Computed values

Compound	Symmetry	observed	Functional	Result
ordered Ga₀.₅Al₀.₅N	P3m1	-	GGA-PBEsol	Hill-averaged shear modulus G_H 112.1 GPa; Young's modulus E in the Hill approximation 282.4 GPa; C11 361.7 GPa; C12 133.1 GPa; C13 98.32 GPa
ordered Si₀.₅Ge₀.₅O₂	I4₁md	-	PET-OMAD-S (machine-learned potential)	Hill-averaged shear modulus G_H 158.7 GPa; Young's modulus E in the Hill approximation 393.6 GPa; highest phonon frequency at q = 0 for the cell used in the calculation 869.4 1/cm; enthalpy of mixing ΔH_mix from the P42/mnm end members GeO₂ and SiO₂ 24.58 meV per atom; Hill-averaged Poisson ratio 0.240; polycrystalline longitudinal sound velocity 9.373 km/s
rocksalt lead selenide	-	shear modulus 25.4 GPa, Young's modulus 66.9 GPa (clausthalite), C11 123.7 GPa (300 K), C12 19 GPa (300 K), C44 15.53 GPa (cubic, single crystal, 298 K)	GGA-PBE	Hill-averaged shear modulus G_H 27.46 GPa; Young's modulus E in the Hill approximation 68.96 GPa; C11 116.5 GPa; C12 12.35 GPa; C44 17.36 GPa
antifluorite sodium sulfide	Fm-3m	C11 81.4 GPa (antifluorite), C12 33.4 GPa (antifluorite), C44 21.3 GPa (antifluorite)	GGA-PBEsol	Hill-averaged shear modulus G_H 18.30 GPa; Young's modulus E in the Hill approximation 45.49 GPa; C11 55.42 GPa; C12 16.59 GPa; C44 17.58 GPa